crystal & space group & system & functional & remark & result & lab value \\
\hline
F$_8$LaSrY & C2, #5 & - & WC & doubtful: it includes the strain energy of another functional's geometry & formation energy -4.04 eV per atom & - \\
ordered Cd$_{0.4}$Zn$_{0.6}$ & P$\bar{3}$m1, #164 & - & DFT-PBEsol & without LO-TO splitting & highest zone-center phonon 203 cm⁻¹ & - \\
ErO2Sc & R-3m & - & DFT (r2SCAN) & - & volume 16.6 Å³ per atom & - \\
hexagonal MoTe$_2$ & - & -0.5% uniaxial strain along [11-20] & r2SCAN+rVV10 & - & volume 25.7 Å³ per atom & unstrained MoTe2 (P63/mmc): volume = 24.96 Å³/atom (diffraction) \\